Compound & Symmetry & System & lab value & Theory & Remark & Result \\
\hline
potassium sodium copper phosphide (KNa2Cu3P2) & R-3m & - & - & r2SCAN meta-GGA & - & ε∞ (r2SCAN) 9.99 \\
GeSiAs & C2/m & - & - & a learned potential, on slabs that it relaxed and DFT didn't & - & mean surface energy γ of the equilibrium morphology (slabs relaxed by ML force field, not by DFT) 0.77 J/m²; fractional contribution of the dominant facet family to the Wulff surface area, using MLFF-relaxed rather than DFT-relaxed slabs 35 %; Wulff shape flatness (MLIP-relaxed slabs, no DFT relaxation) 1.41; equilibrium morphology elongation (slabs optimised with an ML potential, not with DFT) 1.27; sphericity of the equilibrium crystal shape from slabs relaxed with a machine-learning potential rather than DFT 0.87 \\
Ti4AlSnB3N(0001) slab & P-6m2 & - & - & r2SCAN meta-GGA & - & E_vac − EF 4.8 eV \\
Ga2HfTeSe3 & P3m1 & - & - & r2SCAN+rVV10 & - & E_form -0.9 eV per atom \\
Sm2Ge2O7 & Fd-3m & O vacancy & - & r2SCAN, against HSE06's band edges & 4f levels left out & donor ionization energy 1.18 eV; acceptor energy level EA measured from the top of the valence band 4.55 eV; min(ET − EV, EC − ET) for the deepest defect level 1.18 eV \\
CaCeHfPN5(111) slab & Fmmm & - & - & r2SCAN meta-GGA & - & γ_surf 1.5 J/m² \\
barium niobium oxide (Ba2NbO4) & I4/mmm & - & - & r2SCAN meta-GGA & - & magnetization M 0.0 μB/atom \\
germanium disulfide & P-4c2 & - & - & HSE06 hybrid DFT & - & computed smallest direct gap 2.69 eV \\
chromium niobium selenide (Cr3Nb5Se20) & Pm & - & - & r2SCAN+rVV10 & the magnetic order is undecided & maximum on-site magnetic moment 2.83 μ_B; saturation magnetisation μ_0M_s 0.17 T; Fermi-level spin polarization magnitude 1 %; ferromagnetic stabilization energy relative to the lowest competing magnetic order 0.0 meV per magnetic atom \\
K2ScSbSe4 & R-3m & neutral Sc monovacancy, scandium chemical potential at its upper limit & - & r2SCAN+rVV10 & - & defect formation energy 8.0 eV \\
ordered Ge0.5Si0.5O2 & C2221 & - & - & r2SCAN meta-GGA & - & mass density 3.18 g cm⁻³; signed distance to the hull of all other phases (positive above) 51 meV per atom; cohesive energy Ec 5.69 eV per atom \\
MoFe6Sb4 & I4/mmm & - & - & r2SCAN meta-GGA & - & incompressibility 78 GPa \\
LiRhSiO4(010) slab & Pnma & - & - & r2SCAN meta-GGA & may be polar & γ_surf 1.4 J/m² \\
Sr16Bi8Sc6InIrO48 & P-1 & - & - & r2SCANh & - & mass density 6.70 g cm⁻³ \\
CrAu4Al & Pmmm & - & - & r2SCAN meta-GGA & - & incompressibility 137 GPa \\
thallium neodymium tungsten oxide (Tl3Nd3WO12) & R3 & - & - & r2SCAN meta-GGA & - & mean atomic volume 15 Å3/atom \\
GeTe & I4/mmm & - & GeTe (R3m): density 6.14 g/cm³ & DFT (PBEsol) & - & mass density 5.95 g cm⁻³; signed distance to the hull of all other phases (positive above) 59 meV per atom \\
Ba2(SO4)2·H2O & P21 & - & - & r2SCAN meta-GGA & - & mass density 3.97 g cm⁻³; cohesive energy Ec 4.79 eV per atom \\
SrNiO3 & P-3c1 & - & - & r2SCAN+U & - & incompressibility 98 GPa \\
lithium orthotantalate & C2/m & - & Li3TaO4 (alloy, Fm-3m): smallest direct gap 4.95 eV (diffuse reflectance) & HSE06 hybrid DFT & - & computed smallest direct gap 6.07 eV \\
barium hexatitanate & P-1 & - & - & r2SCAN meta-GGA & - & magnetization M 0.0 μB/atom \\
Ca2Si5N8 & Cc & - & - & HSE06 hybrid DFT & - & mean atomic volume 12 Å3/atom \\
sodium thorium sulfide (NaTh2S3) & P63/mmc & (0001) slab & - & r2SCAN meta-GGA & - & E_vac − EF 1.3 eV \\
Ti2CBi & R-3m & - & - & r2SCAN meta-GGA & - & mass density 8.15 g cm⁻³; cohesive energy Ec 5.41 eV per atom; density of states at the Fermi level 0.684 per eV per atom \\